TiSnO4 [Cmmm]
functional: PBE
mean atomic volume: 11.6 Å³ per atom

orthorhombic titanium tantalum germanide TiTaGe2 [Amm2, no. 38]
functional: PBEsol
mean atomic volume: 16.1 Å³ per atom

eta-AuSn4 [Ccce, no. 68]
functional: PBEsol
mean atomic volume: 24.8 Å³ per atom
experiment: AuSn4 (Aea2): volume = 24.84 Å³/atom (diffraction)

NbC [P63/mmc]
functional: MACE-MPA-0 (machine-learned potential)
mean atomic volume: 13.2 Å³ per atom
experiment: NbC (Fm-3m): volume = 11.16 Å³/atom (diffraction)

PbF2 [P41212]
functional: r2SCAN
mean atomic volume: 17.6 Å³ per atom
experiment: PbF2 (Fm-3m): volume = 18.02 Å³/atom (diffraction)

monoclinic ordered Sr0.25Ca0.75O [C2/m, no. 12]
functional: MACE-MPA-0+D3(BJ) (machine-learned potential)
mean atomic volume: 14.6 Å³ per atom

orthorhombic GaSBr [Pmmn, no. 59]
functional: rev-vdW-DF2
mean atomic volume: 23.0 Å³ per atom

tetragonal zinc tin antimonide (ZnSnSb2) [I-42d, no. 122]
functional: PET-MAD-S 1.6 (machine-learned potential)
mean atomic volume: 31.4 Å³ per atom

monoclinic digallium triselenide
functional: PBEsol
mean atomic volume: 24.5 Å³ per atom
experiment: volume = 24.56 Å³/atom (diffraction)

hcp Y [P63/mmc]
functional: PET-OMat-S (machine-learned potential)
mean atomic volume: 32.9 Å³ per atom
experiment: volume = 33.79 Å³/atom (diffraction)

orthorhombic hafnium zirconium titanium nitride HfZr2Ti2N5 [Immm, no. 71]
functional: PBEsol
mean atomic volume: 10.8 Å³ per atom

rhombohedral yttrium monochloride (YCl) [R-3m, no. 166]
functional: PBE+D3(BJ)
mean atomic volume: 27.3 Å³ per atom

NaLi3AgCl3Br2 [Imm2]
functional: PBEsol
mean atomic volume: 20.0 Å³ per atom

gallium(III) arsenide (GaAs)
functional: SevenNet-0 (machine-learned potential)
mean atomic volume: 23.8 Å³ per atom
experiment: volume = 22.59 Å³/atom (diffraction)

monoclinic Zn3S2Se [Cm, no. 8]
functional: PET-OMAD-S (machine-learned potential)
mean atomic volume: 20.2 Å³ per atom

monoclinic indium gallium arsenide InGa5As6 [Cm, no. 8]
functional: PET-MAD-S 1.6+D3(BJ) (machine-learned potential)
mean atomic volume: 23.3 Å³ per atom

cubic perovskite SrTaO3 [Pm-3m]
functional: PBE
mean atomic volume: 13.4 Å³ per atom

γ-gallium(II) selenide [R3m, no. 160]
functional: LDA
mean atomic volume: 23.7 Å³ per atom
experiment: GaSe (P63/mmc): volume = 24.24 Å³/atom (diffraction)

monoclinic Hg3ZnS3Se [Pm, no. 6]
functional: PBEsol
mean atomic volume: 24.7 Å³ per atom

orthorhombic K3Cl2Br [Immm, no. 71]
functional: SevenNet-l3i5 (machine-learned potential)
mean atomic volume: 34.3 Å³ per atom

monoclinic ordered Zr0.5Ti0.5O2 [P2_1/m, no. 11]
functional: r2SCAN
mean atomic volume: 18.8 Å³ per atom

ScAlTaVO8 [I-4]
functional: r2SCAN
mean atomic volume: 10.2 Å³ per atom

GdYN2 [P4/mmm]
functional: PBEsol
mean atomic volume: 14.6 Å³ per atom

trigonal ordered In0.5Al0.5N [P3m1, no. 156]
functional: PBEsol
mean atomic volume: 12.9 Å³ per atom

chalcopyrite cadmium tin diarsenide [I-42d, no. 122]
functional: PET-OMat-S (machine-learned potential)
mean atomic volume: 29.6 Å³ per atom

InGa3AlAs5 [Imm2]
functional: PET-MAD-S 1.6 (machine-learned potential)
mean atomic volume: 23.9 Å³ per atom

trigonal indium aluminum gallium nitride In3AlGa2N6 [P31m, no. 157]
functional: GFN1-xTB (tight binding)
mean atomic volume: 14.9 Å³ per atom

monoclinic ordered Al0.8Ga0.2As [Cm, no. 8]
functional: PBEsol
mean atomic volume: 22.9 Å³ per atom

ThCr2Si2-type BaPd2As2
functional: PBEsol
mean atomic volume: 20.7 Å³ per atom

Hf3ZrSi4Se2S2 [I4mm]
functional: r2SCAN
mean atomic volume: 17.8 Å³ per atom

orthorhombic Al2In2AsSb3 [Cmm2, no. 35]
functional: PET-OMAD-S+D3(BJ) (machine-learned potential)
mean atomic volume: 29.1 Å³ per atom

R8 Sn [R-3]
functional: PBEsol
mean atomic volume: 30.2 Å³ per atom
experiment: Sn (I41/amd): volume = 27.06 Å³/atom (298 K, diffraction)